Computed values

Crystal; Symmetry; Functional; Result; measured
GdMg3N3; P63/mmc, #194; r²SCAN; average volume per atom 13 A^3/atom; -
Sc2Co2In; P4/mbm, #127; r²SCAN; average volume per atom 17 A^3/atom; -
Y3Rh9Sn3Si2; P-62m, #189; r²SCAN; "crystallographic density D_x 9.28 g/cc; E_hull (compound itself excluded from the hull) -64 meV/atom; cohesive energy per atom 5.66 eV per atom; D(E_F) 0.18 per eV per atom"; -
TbAuIn; P63mc, #186; r²SCAN; "crystallographic density D_x 11.21 g/cc; E_hull (compound itself excluded from the hull) 76 meV/atom; D(E_F) 0.60 per eV per atom"; -
Sc6WO12; R-3, #148; r²SCAN; average volume per atom 11 A^3/atom; volume 11.64 Å³/atom (diffraction)
WNi2Ir2; C2/m, #12; r²SCAN; "max. atomic moment 0.28 Bohr magnetons; magnetization 0.13 T; abs(P(E_F)) 32 %; FM stabilisation energy against the most favourable competing order 3 meV per magnetic atom"; -
Pd2CuSn; Pmmn, #59; r²SCAN; "crystallographic density D_x 10.69 g/cc; E_hull (compound itself excluded from the hull) 10 meV/atom; cohesive energy per atom 4.22 eV per atom; D(E_F) 0.40 per eV per atom"; Pd2CuSn (cabriite, Pmmm): density 11.1 g/cm³
MnZn2As2; P-4m2; r²SCAN; "crystallographic density D_x 5.48 g/cc; E_hull (compound itself excluded from the hull) 55 meV/atom; cohesive energy per atom 2.62 eV per atom"; -